intermetallic MnPtNi4 (Cmmm, #65), +1.5% strain applied along the [100] axis / r²SCAN / lowest optical phonon frequency at Γ (imaginary shown as negative): 136.0 cm^-1
intermetallic FeAl (Imma, #74), external pressure of 6 GPa / HSE / calculated energy band gap: 0.0 eV [experiment: FeAl (Pm-3m) at ambient pressure: band gap = 0 eV (metallic, no gap)]
intermetallic Ba2Li3Al (Cm, #8) / GGA-PBEsol / ρ: 2.891 g/cm3 / nearest-neighbor distance averaged over all atoms: 3.044 angstrom / a-axis lattice constant: 11.52 angstrom / b-axis lattice constant: 5.304 angstrom / c lattice constant: 8.350 angstrom / lattice parameter β (conventional cell): 133.5 °
KCuTe (P-6m2) / SCAN / calculated energy band gap: 0.7 eV
MgThI2Br4 (C2/m, #12) / r²SCAN+D3(BJ) / avg. distance from I to its 2 NNs: 3.008 angstrom / avg. distance from Br to its 2 NNs: 2.774 angstrom
Li2RaSnSe4 (I-42m) / GGA-PBEsol / electron effective mass: 0.45 m_0
gallium yttrium nitride (Ga3YN4) (R3m, #160) / GGA-PBEsol / atomic volume: 13 Å3/atom
CsGaSe2 (C2/c) / PET-OMat-S+D3(BJ) (machine-learned potential) / formation energy per atom: -1.0 eV per atom
barium gold lead telluride (BaAu2PbTe4) (I222, #23) / r²SCAN / calculated energy band gap: 0.0 eV
B6P2AsSb3 (P3m1, #156), ε_biax = -2.4% in the (10-10) plane, all other strains zero / GGA-PBEsol / lowest optical phonon frequency at Γ (imaginary shown as negative): 62.52 cm^-1
wolframite InTaO4 / MS-B86bl / calculated energy band gap: 3.8 eV
YAgTe2 (P2/m) / GGA-PBEsol (remark: doubtful) / mean electronic dielectric constant ε∞: 11.34 / lattice thermal conductivity at 300 K, averaged over x, y and z: 0.923 W/(m·K) / average lattice thermal conductivity of the isotopically pure crystal at 300 K: 0.924 W/(m·K) / polarization-averaged long-wavelength refractive index: 3.367
BaSbO3 (C2/m) / HSE / atomic volume: 15 Å3/atom
SrBa2PbTeSe3 (Pm, #6) / r²SCAN (remark: doubtful) / directionally averaged hole effective mass (harmonic mean): 0.777 m_0
FeAs2 (Pnnm) / r²SCAN (remark: without LO-TO splitting) / ω_max(Γ): 338 cm^-1
MgPb2SnSe3S (Pm, #6) / MACE-MPA-0 (machine-learned potential) / bulk modulus: 36 GPa
molybdenum nitride (MoN2) (P-6m2, #187), external pressure of 4 GPa / DD-RSH-CAM / calculated minimum direct band gap: 1.638 eV
Ta2ZrSi3C6 (P3m1, #156) / GGA-PBEsol (remark: doubtful: the cell is unstable against strain in DFT) / C11: 346.7 GPa / C12: 112.7 GPa / C13: 120.1 GPa / C33: 366.6 GPa / C44: -480.4 GPa
CaAs2O6 (C2/m, #12) / optPBE-vdW / formation energy per atom: -1.7 eV per atom
magnesium cadmium mercury telluride (MgCd2Hg2Te5) (I-4m2, #119) / r²SCAN+SOC / atomic volume: 35 Å3/atom
ZrSi2CGe2 (Imm2, #44) / r²SCAN (remark: doubtful) / average DOS within approximately ±0.2 eV of the Fermi level: 0.339 states/eV per atom
beryllium cadmium zinc selenide (Be3CdZn2Se6) (P3m1, #156) / HSE / calculated energy band gap: 2.4 eV
hafnium telluride (Hf5Te) (C2/m, #12) / GAM / average DOS within approximately ±0.2 eV of the Fermi level: 0.926 states/eV per atom
MgBeCd4Se2Te4 (C2) / r²SCAN / formation energy per atom: -0.7 eV per atom
B82-Zr2Al / PET-MAD-S 1.6 (machine-learned potential) / atomic volume: 21 Å3/atom
SrMgCu2Zn2 (P-3m1) / HISS / atomic volume: 20 Å3/atom
Ag2Al2Se3Te (C2, #5) / PET-OMAD-S (machine-learned potential) / atomic volume: 25 Å3/atom
CuIn2PSe2 (I-4m2, #119) / GGA-PBEsol (remark: without LO-TO splitting) / ω_max(Γ): 310 cm^-1
MnCdCl2 (C2/m) / GGA-PBEsol / bulk modulus: 13 GPa
intermetallic Ti2CoAl8 (P4/mmm, #123) / MACE-MPA-0 (machine-learned potential) / lowest optical phonon frequency at Γ (imaginary shown as negative): 129.1 cm^-1
tin lead silicide (Sn2PbSi5) (P-42m, #111), -1.5% strain applied along the [001] axis / r²SCAN / a-axis lattice constant: 5.944 angstrom / c lattice constant: 5.802 angstrom / ρ: 4.739 g/cm3 / nearest-neighbor distance averaged over all atoms: 2.481 angstrom / smallest first-neighbour distance of tin: 2.590 angstrom / maximum distance from Sn to its first-shell neighbors: 2.590 angstrom
titanium silicide (Ti2Si) (P4/nmm, #129) / PET-OMat-S (machine-learned potential) / atomic volume: 16 Å3/atom